Simulation summary

We ran HSEsol on ordered InAsSe0.125S3.875 [P1, no. 1] and found that its theoretical electronic band gap is 2.8 eV.
We ran DFT (r2SCAN) on the intermetallic Sc12Co6In(310) surface [Im-3, no. 204] and found that its surface energy γ is 1.5 J/m².
When Pb2K2Ge2O7 [P-3, no. 147] is calculated with hybrid DFT (HSE06), the cell volume per atom is 18 A^3/atom.
When cesium silver telluride (Cs2Ag12Te7) [P-3, no. 147] is calculated with r2SCAN+rVV10, the magnetization M is 0.0 Bohr magnetons per atom.
We ran r2SCAN+U on magnesium platinum molybdenum oxide (Mg7PtMo16O32) [P1, no. 1] and found that its E_form is -2.1 eV per atom.
When intermetallic PtCd2In [P4_2/mnm, no. 136] is calculated with r2SCAN+rVV10, the G-modulus is 37 GPa and the elastic modulus (E) is 97 GPa.
When PtB [R-3m] is calculated with DFT (r2SCAN), the cell volume per atom is 12 A^3/atom. When PtB (P63/mmc) is measured, the volume is 9.91 Å³/atom (diffraction).
We ran DFT (r2SCAN) on the (1-14) face of lead magnesium mercury selenide (PbMg8Hg3Se12) [P1, no. 1] and found that its surface energy γ is 0.4 J/m².